- ZnSn3O7 (space group P-1, no. 2): HSEsol volume 11.6 Å³/atom
- AlF3 (space group P-1, no. 2): r2SCAN volume 10.9 Å³/atom; vs experimental value: AlF3 (R-3c): volume 10.90 Å³/atom (diffraction)
- Sc2S3 (space group C2/m, no. 12): HSE06 computed lowest direct bandgap 2.34 eV; vs experimental value: Sc2S3 (Fddd): optical gap 2.53 eV (at an unstated temperature, by diffuse reflectance, on a powder)
- CaBe2As2 (space group I4/mmm, no. 139): HSE06 computed lowest direct bandgap 1.26 eV, computed E_gap with SO coupling 1.13 eV
- Bi2Sn2O7 (space group P212121, no. 19): r2SCAN computed E_g 3.11 eV; vs experimental value: Bi2Sn2O7 (phase not stated): optical gap 2.75 eV (Tauc plot, hydrothermal powder, UV-vis diffuse reflectance)
- Pt2SbP7F24 (10-10) surface (space group R3m, no. 160): r2SCAN+rVV10 specific surface energy 0.12 J m⁻²
- Mg6Cu7 (space group R-3m), interstitial H: r2SCAN H binding energy (one added atom) -0.19 eV, ΔV_rel(H_i) 5.3 Å^3, change in total magnetization of the cell upon insertion of one H atom 0.00 μ_B
- Li2CdSiTe4 (space group C2/m, no. 12): HSE06+D3 computed E_g 0.67 eV
- CaN7 (space group C2/m): r2SCAN volume 21.8 Å³/atom
- Bi2CdGeO6 (space group Pc, no. 7): r2SCANh volume 15.0 Å³/atom
- Sc2TaGaC2 (space group P63/mmc, no. 194): r2SCAN net spin moment 0.00 μB per atom
- HgZnGa3As3Se2 (space group Pmn21, no. 31): r2SCAN+rVV10 B_0 68 GPa
- CsKCa6Si2As2 (space group P2/m): r2SCAN formation energy -0.75 eV/atom
- Mn3O2(TeO3)2 (space group C2, no. 5): r2SCAN+U+rVV10 B_0 57 GPa
- MgHg4S5 (001) surface (space group I-4m2, no. 119): r2SCAN+rVV10 (remark: may be polar) specific surface energy 1.49 J m⁻²
- Cu15TaNb4S20 (space group P-4, no. 81): r2SCAN volume 20.6 Å³/atom
- Mg3CdSe4 (space group I-42m, no. 121): r2SCAN+rVV10 formation energy -1.27 eV/atom
- Be2GaPN4 (space group Pnma, no. 62): r2SCAN net spin moment 0.00 μB per atom
- Fe16SnSi15O48 (space group P1, no. 1): r2SCAN+U formation energy -2.42 eV/atom
- Os2Si (space group P-3m1, no. 164): r2SCAN+rVV10 volume 13.3 Å³/atom
- CuZr8N8S5 (001) surface (space group P2/m, no. 10): r2SCAN work function φ 5.93 eV
- Sn3Si (space group I-42d): r2SCAN (remark: without spin-orbit coupling) computed E_g 0.15 eV
- BaBe3O4 (0001) surface (space group P6322, no. 182): r2SCAN specific surface energy 0.75 J m⁻²
- La8Ni4Br7 (space group C2/m): r2SCAN (remark: the magnetic order is undecided) net spin moment 0.00 μB per atom